DFT results

crystal	space group	case	method	remark	calculated band gap [eV]	measured
silver bismuth ditelluride (AgBiTe2)	R3m, rhombohedral	-	PBE0	doubtful: it relaxed to a cell whose proportions differ from the given one's by over 8%	1.62	AgBiTe2 (rocksalt (B1), Fm-3m): band gap = 0.3 eV
MnSr3N3	Cmcm, orthorhombic	-	PBEsol+DMFT	-	0.00	-
Hg4Y2Ba	Immm, orthorhombic	-	AM05	-	0.00	-
CrSi	P213	-4.5% uniaxial strain along [110]	BEEF-vdW	-	0.00	unstrained CrSi (P213): band gap = 0 eV (metallic, no gap)
InLaS2	R-3m, rhombohedral	+3% biaxial strain in (0001), no Poisson relaxation	evGW0@r²SCAN	-	2.69	-
AuRbF6	R-3, rhombohedral	+1% biaxial strain in (0001), no Poisson relaxation	HSE06	-	4.57	-
AlIn5N3Sb3	P3m1, trigonal	-	r²SCAN+rVV10	-	0.00	-
Mo4RuNb	Cmmm, orthorhombic	-	HISS	-	0.00	-
ZnCd3S3Te	P3m1, trigonal	+1% strain applied along the [11-20] axis	CAM-B3LYP	-	3.12	-
Cs2Na2HfS4	C222	-	evGW@r²SCAN	-	5.44	-
Zn2SnCdTe4	I-4, tetragonal	+1.5% (001) biaxial strain	CAM-B3LYP	-	3.06	-
W4HfSe10	P-3m1, trigonal	-	rev-vdW-DF2	-	0.00	-
IrBa2O4	I4/mmm, tetragonal	-1% (001) biaxial strain	HSE06	-	0.00	IrBa2O4 (I4/mmm): band gap = 0.11 eV (film, 295 K, optical absorption edge)
ZnAgAu2	P4/mmm, tetragonal	-	HSE06	-	0.00	-
C6H6N4O2	P-1, triclinic	+1.5% (001) biaxial strain	HISS	-	4.68	-
Mo3NbSe3Te5	P3m1, trigonal	-	LDA	-	0.00	-
Ni5Pd2Fe	I4/mmm, tetragonal	at p = 3 GPa	AM05	-	0.00	-
LaLuP2	P4/mmm	P2/m order with 67% unlike pairs	WC	-	0.00	-
C6F4I2	P21/c	+1% biaxial strain in the (001) plane	HSE06+D3	-	4.01	-
ZGP (ZnGeP2)	Aem2, orthorhombic	-	r²SCAN	-	0.39	ZnGeP2 (I-42d): band gap = 2.05 eV (experimental pseudodirect gap quoted from Landolt-Börnstein)
Rb2TeAt6	I4/m	-	HSE06	-	1.68	-
Bi2Ba2O5	P21/c, monoclinic	-	r²SCANh	-	2.91	-
NbLu2LiO6	P21/c, monoclinic	-0.8% (010) biaxial strain	HISS+SOC	-	6.03	-
Ga2ScBN4	R3m, rhombohedral	-	r²SCAN	-	2.58	-
C6Cl4S6Ru2	C2/m	at 2 GPa	HSE06	-	2.76	-
MgCa5Te5S	Cm, monoclinic	+1.5% biaxial strain in (100), no Poisson relaxation	HSE06	-	2.45	-
Au2Co7	P-31m, trigonal	in the Pd7Au2 lattice	HSE12s	-	0.00	-
AlZn2Ni	P63/mmc, hexagonal	-	HSE06	-	0.00	-
MnAuS2	C2/c, monoclinic	in the AuCoS2 lattice	PBEsol	-	0.00	-
Cs4RbAgO2Se	P4/mmm	-	HSE06	-	2.26	-
LiZrCoSi	F-43m	on the lattice of LiZrIrSi	r²SCAN	-	1.20	-
Sn2Pb5S7	C2/m, monoclinic	at p = 2 GPa	SCAN	doubtful: the gap is so narrow that the bands may be crossed or inverted	0.12	-